DFT results

PbMg2Zn2SeTe4 (space group Cm) by r2SCAN => atomic volume 30.8 Å3/atom
Co2NiSn (space group P4/mmm) by GAM (remark: doubtful) => atomic volume 13.3 Å3/atom
Ru3Co5 (space group Cmmm) by r2SCAN => atomic volume 12.2 Å3/atom
VS3 (space group P-1) by r2SCAN+D3(BJ) => atomic volume 17.6 Å3/atom
Y3RuZn3Ge2 (space group P-62m) by r2SCAN+SOC => atomic volume 19.4 Å3/atom
HfFeBC (space group P4/nmm), (001) in-plane biaxial strain of +3% by PBEsol (remark: not the ground state) => atomic volume 10.7 Å3/atom
BaSn (space group P4/mmm) by PET-OMat-S (machine-learned potential) => atomic volume 38.1 Å3/atom; vs expt.: BaSn (Cmcm): volume = 38.53 Å³/atom (diffraction)
CaBi2HfO6 (space group R3) by AM05 => atomic volume 14.9 Å3/atom
Ru6Cd5P (space group Immm) by PET-OMat-S (machine-learned potential) => atomic volume 16.6 Å3/atom
TiGeO4 (space group C2/m) by PBEsol => atomic volume 11.0 Å3/atom
Y4SiSe3 (space group I4/mmm) by PET-OMat-S (machine-learned potential) => atomic volume 24.3 Å3/atom
SrIn5O8 (space group F-43m) by N12 => atomic volume 14.6 Å3/atom